Calculated properties

Mn₄CdMgTe₆ (P3m1, No. 156) (fixed MgCdZn₄Te₆ cell) was studied in MS0, where its largest atomic spin magnetic moment equals 4.474 μ_B. Within M06-SX, MnCu₂SiSe₄ (I4̄2m, No. 121) (ε_biax = +1.6% in the (001) plane) is found to have a largest atomic spin magnetic moment of 4.562 μ_B. PtMnO₄ (P1̄, No. 2) was studied in PBE0, where its largest atomic spin magnetic moment equals 3.130 μ_B. Within HSE06 hybrid DFT, ULi₃O₄ (I4/mmm, No. 139) (+3% strain applied along the [100] axis) is found to have a largest atomic spin magnetic moment of 1.076 μ_B. Tl₂MoNaF₆ (Fm3̄m, No. 225) was studied in EV93, where its largest atomic spin magnetic moment equals 2.607 μ_B. Within DFT (PBEsol), pyrophanite (MnTiO₃) (remark: not the ground state) is found to have a largest atomic spin magnetic moment of 4.061 μ_B. Experiment gives it an ordered moment of 4.6 μB (for Mn, neutron diffraction). Within PBEsol0, AcCuTeO6 (P312) (+2.4% shear strain between [11-20] and [0001]) is found to have a largest atomic spin magnetic moment of 1.020 μ_B. Within HSE03, AlNiRuTi (F4̄3m, No. 216) (fixed TiFeNiAl cell) is found to have a largest atomic spin magnetic moment of 0.716 μ_B. Within r²SCAN+SOC, BaMoAsO6 (P312) is found to have a largest atomic spin magnetic moment of 0.797 μ_B and a maximum magnitude of the site-projected orbital moment of 0.003 μ_B. Within DFT (PBEsol), Mn₂Sr₂OTe₂F₂ (I4/mmm, No. 139) (-1% strain applied along the [110] axis) is found to have a largest atomic spin magnetic moment of 3.738 μ_B, a ΔE vs. the undeformed cell of 0.510 meV per atom and a uniaxial stress (tension positive) of -0.831 GPa. Within DFT-LDA, HgCe (Pm3̄m, No. 221) is found to have a largest atomic spin magnetic moment of 0.889 μ_B. Within HSE06 hybrid DFT, triclinic CuWO4 (P-1) (remark: not the ground state) is found to have a largest atomic spin magnetic moment of 0.781 μ_B. As measured, it has an ordered moment of 0.67 μB (for Cu).